## orthorhombic C1 O4 Si1 in C2221, orthorhombic, neutral interstitial O, 24-atom host supercell
PW91 results
calculated widest gap near the Fermi level: 5.037 eV
calculated gap between filled and empty levels: 5.037 eV

## SiC in R3m, neutral C-on-Si antisite, under -1% of biaxial strain in the (111) plane, 54-atom cell
PBE0@PBE results
calculated widest gap near the Fermi level: 2.817 eV
calculated gap between filled and empty levels: 2.817 eV
experimental value: undoped SiC (4H, P63mc): band gap = 3.26 eV (indirect)

## monoclinic Ba2 Mn1 O3 in C2/c, monoclinic, neutral interstitial O, 24-atom host supercell
HSE06 results
remark: not the ground state
calculated widest gap near the Fermi level: 2.067 eV
calculated gap between filled and empty levels: 2.067 eV
net spin moment of the cell: 18 μB
largest spin moment on one atom: 3.904 μB

## tetragonal Mg3 Mn1 Te4 in P-4m2, tetragonal, neutral vacant Te site (next to 4 Mg), 32-atom host supercell
PBE results
calculated widest gap near the Fermi level: 1.172 eV
calculated gap between filled and empty levels: 1.172 eV

## trigonal S2 Se3 Te1 Zn6 in P3m1, trigonal
HSE06@PBE results
calculated widest gap near the Fermi level: 1.155 eV
calculated gap between filled and empty levels: 1.155 eV

## monoclinic manganese pyrovanadate (Mn2V2O7) in C2/m, monoclinic, P-on-O substitution (4-fold site), 1 of 21 replaced
PBE0 results
calculated widest gap near the Fermi level: 1.328 eV
calculated gap between filled and empty levels: 1.328 eV
net spin moment of the cell: 29 μB
largest spin moment on one atom: 3.979 μB
experimental value: undoped Mn2V2O7 (beta, monoclinic thortveitite-like, C2/m): band gap = 1.75 eV (powder, UV-vis diffuse reflectance)

## InGa3Al2P6 in P3m1
HSE06 results
calculated widest gap near the Fermi level: 1.802 eV
calculated gap between filled and empty levels: 1.802 eV

## monoclinic Al1 As3 Ga2 in P21, monoclinic
optB86b-vdW results
calculated widest gap near the Fermi level: 0.856 eV
calculated gap between filled and empty levels: 0.856 eV

## trigonal Al3 As5 Ga3 Sb1 in P3m1, trigonal, neutral vacant As site (site 2 of 5), 48-atom host supercell
PW91 results
remark: doubtful: the moment doesn't fit the electron count, so bands are partly filled on this k-mesh
calculated widest gap near the Fermi level: 0.249 eV
calculated gap between filled and empty levels: 0.000 eV

## orthorhombic disilicon dinitride oxide (Si2N2O) in Cmc21, orthorhombic, As-on-O substitution, 1 of 6 replaced
HSE06@PBE results
calculated widest gap near the Fermi level: 2.993 eV
calculated gap between filled and empty levels: 1.880 eV
net spin moment of the cell: 1 μB
largest spin moment on one atom: 0.304 μB

## chalcopyrite silver gallium telluride, Ti-on-Ga substitution, 1 of 8 replaced
LDA results
remark: doubtful
calculated widest gap near the Fermi level: 0.347 eV
experimental value: undoped AgGaTe2 (chalcopyrite, I-42d): band gap = 1.35 eV

## monoclinic Cd3 Mg1 O8 Zn4 in Cm, monoclinic
HSE06+D3(BJ)-ATM results
calculated widest gap near the Fermi level: 2.056 eV
calculated gap between filled and empty levels: 2.056 eV

## orthorhombic Al1 N3 Sc2 in Immm, orthorhombic, -1.5% in-plane biaxial strain, (001)-oriented (pseudocubic {110})
PBEsol results
calculated widest gap near the Fermi level: 0.257 eV
calculated gap between filled and empty levels: 0.257 eV

## hexagonal ordered InSe0.5S0.5 in P63mc, hexagonal
mBJ results
calculated widest gap near the Fermi level: 1.569 eV
calculated gap between filled and empty levels: 1.569 eV

## alpha-molybdenum trichloride in C2/m, monoclinic, neutral vacant Mo site, 32-atom host supercell
rVV10 results
calculated widest gap near the Fermi level: 0.319 eV
calculated gap between filled and empty levels: 0.076 eV

## tetragonal ordered Hf0.75Zr0.25O2 in I-42m, tetragonal, neutral interstitial Hf, 24-atom host supercell
HSE06@PBE results
calculated widest gap near the Fermi level: 3.074 eV
calculated gap between filled and empty levels: 1.336 eV

## cubic hafnium(IV) nitride in I-43d, cubic, O-on-N substitution, 1 of 16 replaced
r2SCAN results
calculated widest gap near the Fermi level: 1.495 eV
calculated gap between filled and empty levels: 0.000 eV
experimental value: undoped Hf3N4 (cubic (c-Hf3N4), I-43d): band gap = 1.8 eV

## Bi2 Sb2 Se3 Te3, neutral vacant Se site (site 2 of 3) in a sheet, 20-atom host supercell
HSE03 results
calculated widest gap near the Fermi level: 0.571 eV
calculated gap between filled and empty levels: 0.571 eV

## germanium selenide (GeSe), S-on-Se substitution in a sheet, 1 of 18 replaced
HSE06@PBE results
calculated widest gap near the Fermi level: 1.669 eV
calculated gap between filled and empty levels: 1.669 eV

## Na4Li2MnCl8 in I4/mmm
WC results
calculated widest gap near the Fermi level: 2.495 eV
calculated gap between filled and empty levels: 2.495 eV

## Zn3S2Se in P3m1, neutral S vacancy (site 1 of 4), 36-atom cell
HSE06@PBE results
calculated widest gap near the Fermi level: 2.445 eV
calculated gap between filled and empty levels: 2.445 eV

## orthorhombic ordered Sn0.75Ge0.25O2 in Cmmm, orthorhombic
HSE06 results
calculated widest gap near the Fermi level: 2.660 eV
calculated gap between filled and empty levels: 2.660 eV

## tetragonal ordered ZnS0.5Se0.5 in P-4m2, tetragonal, neutral vacant Se site, 32-atom simulation cell, +3% equibiaxial strain parallel to (001)
HSE06@PBE results
calculated widest gap near the Fermi level: 2.279 eV
calculated gap between filled and empty levels: 2.279 eV

## Mg5ZnO6 in Amm2, Li substituting for Mg (site 4 of 5), 3.33% Li
PBEsol results
calculated widest gap near the Fermi level: 2.293 eV
calculated gap between filled and empty levels: 0.000 eV